## Be2MnF6 (space group I-42m)
r2SCAN+U results
remark: the magnetic order is undecided
maximum atomic magnetic moment μ_max: 4.11 μ_B
μ_0M_s: 0.00 T
FM stabilisation energy against the most favourable competing order: 0.0 meV per magnetic atom

## CsCr5Te4S4 (space group C2/m)
DFT (PBE) results
maximum atomic magnetic moment μ_max: 2.64 μ_B
μ_0M_s: 0.11 T
FM stabilisation energy against the most favourable competing order: -6 meV per magnetic atom

## Cs10Cu5O8 (space group I4/m)
r2SCAN meta-GGA results
remark: the magnetic order is undecided
maximum atomic magnetic moment μ_max: 0.60 μ_B
μ_0M_s: 0.02 T
FM stabilisation energy against the most favourable competing order: 0.0 meV per magnetic atom

## CaMg3VO5 (space group R3m)
r2SCAN meta-GGA results
maximum atomic magnetic moment μ_max: 2.06 μ_B
μ_0M_s: 0.00 T
FM stabilisation energy against the most favourable competing order: -300 meV per magnetic atom

## GdTa5Os4 (space group P4/m)
r2SCAN meta-GGA results
maximum atomic magnetic moment μ_max: 7.03 μ_B
μ_0M_s: 0.00 T
unsigned degree of spin polarisation at E_F: 0.0 %
FM stabilisation energy against the most favourable competing order: -1 meV per magnetic atom

## Ti6CuAl (space group P-6m2)
DFT (PBE) results
maximum atomic magnetic moment μ_max: 0.15 μ_B
μ_0M_s: 0.08 T
unsigned degree of spin polarisation at E_F: 11 %
FM stabilisation energy against the most favourable competing order: 2 meV per magnetic atom

## Mn3Rh4Bi (space group R-3m)
DFT (PBE) results
maximum atomic magnetic moment μ_max: 3.79 μ_B
μ_0M_s: 1.31 T
unsigned degree of spin polarisation at E_F: 49 %
FM stabilisation energy against the most favourable competing order: 8 meV per magnetic atom

## Ba3Fe3O8 (space group P-3m1)
r2SCAN meta-GGA results
remark: the magnetic order is undecided
maximum atomic magnetic moment μ_max: 3.75 μ_B
μ_0M_s: 0.22 T
unsigned degree of spin polarisation at E_F: 100 %
FM stabilisation energy against the most favourable competing order: -190 meV per magnetic atom

## CuRe2O8 (space group C2/m)
r2SCAN meta-GGA results
maximum atomic magnetic moment μ_max: 0.73 μ_B
μ_0M_s: 0.07 T
FM stabilisation energy against the most favourable competing order: 0.0 meV per magnetic atom
experiment: saturation moment per atom 0.09091 μB (powder, 2 K, VSM M-H curve to 9 T)

## Sr2NiTeO6 (space group Fm-3m)
r2SCAN+U results
maximum atomic magnetic moment μ_max: 1.70 μ_B
μ_0M_s: 0.00 T
FM stabilisation energy against the most favourable competing order: -31.8 meV per magnetic atom

## GdYF6 (space group P-1)
r2SCAN meta-GGA results
remark: the magnetic order is undecided
maximum atomic magnetic moment μ_max: 6.88 μ_B
μ_0M_s: 0.74 T
FM stabilisation energy against the most favourable competing order: 0.0 meV per magnetic atom

## La2FeGaO6 (space group Amm2)
r2SCAN meta-GGA results
maximum atomic magnetic moment μ_max: 3.59 μ_B
μ_0M_s: 0.00 T
FM stabilisation energy against the most favourable competing order: -182 meV per magnetic atom

## LiRhH (space group P4/mmm)
r2SCAN meta-GGA results
maximum atomic magnetic moment μ_max: 0.18 μ_B
μ_0M_s: 0.09 T
unsigned degree of spin polarisation at E_F: 48 %
FM stabilisation energy against the most favourable competing order: 2.3 meV per magnetic atom

## NaCa3RuO6 (space group R-3c)
r2SCAN meta-GGA results
maximum atomic magnetic moment μ_max: 1.55 μ_B
μ_0M_s: 0.00 T
FM stabilisation energy against the most favourable competing order: -30 meV per magnetic atom

## FeCoB4 (space group P21/m)
DFT (PBE) results
maximum atomic magnetic moment μ_max: 0.28 μ_B
μ_0M_s: 0.16 T
unsigned degree of spin polarisation at E_F: 24 %
FM stabilisation energy against the most favourable competing order: 2 meV per magnetic atom

## Ce3Ni7Al13Ge6 (space group R3m)
r2SCAN meta-GGA results
remark: the magnetic order is undecided
maximum atomic magnetic moment μ_max: 1.00 μ_B
μ_0M_s: 0.08 T
unsigned degree of spin polarisation at E_F: 18 %